With mBJ, we obtain for cubic KMgH₃ (potassium magnesium hydride) [Pm3̄m] (-0.75% uniaxial strain along [111]) a theoretical bandgap of 4.92 eV.
With PBEsol, we obtain for rhombohedral elemental antimony (at 0.5 GPa) a (V − V0)/V0 of -1.132 %.
As measured, MgF2 (P42/mnm) has a band gap of 12.4 eV (reflectance). With GW (G0W0 from PBE), we obtain for rutile magnesium difluoride [P4₂/mnm] a theoretical bandgap of 11.41 eV.
Calculations on ZrPtGe [F-43m] (-1% biaxial strain in the (111) plane) with LDA yield a theoretical minimum direct band gap of 1.800 eV.
Calculations on cubic Ca₃NSb [Pm3̄m] (on the lattice of Ca3NBi) with PBEsol yield an average nearest-neighbor distance of 2.626 Å and an average Sb-site bond length (12 nearest neighbors) of 3.429 Å.
With HSE06@PBE, we obtain for orthorhombic InGaAlAs₃ [Imm2] (on the lattice of InGaAlP3) a theoretical bandgap of 1.84 eV.
With PET-OMAD-S (machine-learned potential), we obtain for calcite CaCO3 [R-3c] (+1.6% biaxial strain in the (0001) plane) a strain energy per atom of 2.524 meV per atom and an average in-plane stress (tensile positive) of 2.058 GPa.
Calculations on Ti2VCN2 [I4mm] with PET-OMat-S (machine-learned potential) yield a lowest zone-center optical phonon frequency (negative if imaginary) of 191.8 cm-1.
With PBEsol, we obtain for Au2AgIn [P3m1] a Fermi velocity averaged over the Fermi surface of 10.32 10⁵ m/s, a G_VRH of 19.57 GPa, a polycrystalline Young's modulus (Hill) of 55.51 GPa, an elastic modulus C11 of 122.0 GPa, an elastic modulus C12 of 99.36 GPa and an elastic modulus C13 of 107.7 GPa.
Calculations on Cd3HgS4 [P-43m] with PBEsol yield a K0 of 62 GPa.
Calculations on rock-salt HfC [Fm-3m] (-1% biaxial strain in the (001) plane) with PBEsol yield a N(E) within ~0.2 eV of EF of 0.144 states/eV per atom, a ħω_p (directional average) of 3.504 eV, an in-plane Drude plasma frequency of 3.489 eV, a Drude plasma frequency for light polarized along c of 3.534 eV, a directionally averaged resistivity–mean free path product of 28.20 10⁻¹⁶ Ω m² and an ab-plane ρ × λ of 28.90 10⁻¹⁶ Ω m².
Calculations on orthorhombic TiAl₂ [Cmcm] with LDA yield a N(E) within ~0.2 eV of EF of 0.708 states/eV per atom.
Calculations on cubic Ru₂P (diruthenium phosphide) [Fm3̄m] with PBEsol yield a formation energy from the elements of -0.34 eV/atom.
Calculations on trigonal ordered Ga₀.₅Al₀.₅N [P3m1] with revTPSS yield a theoretical minimum direct band gap of 2.574 eV.
Experimentally, BN (F-43m) at ambient pressure has a volume of 5.91 Å³/atom (diffraction). Calculations on c-boron nitride (at 6 GPa) with PET-MAD-S 1.6 (machine-learned potential) yield a volume of 5.8 Å³ per atom.
Calculations on Al2NP [R3m] with vdW-DF-C09 yield a G_VRH of 55.04 GPa, a polycrystalline Young's modulus (Hill) of 141.7 GPa, an elastic modulus C11 of 181.0 GPa, an elastic modulus C12 of 62.99 GPa, an elastic modulus C13 of 64.43 GPa and an elastic modulus C33 of 265.5 GPa.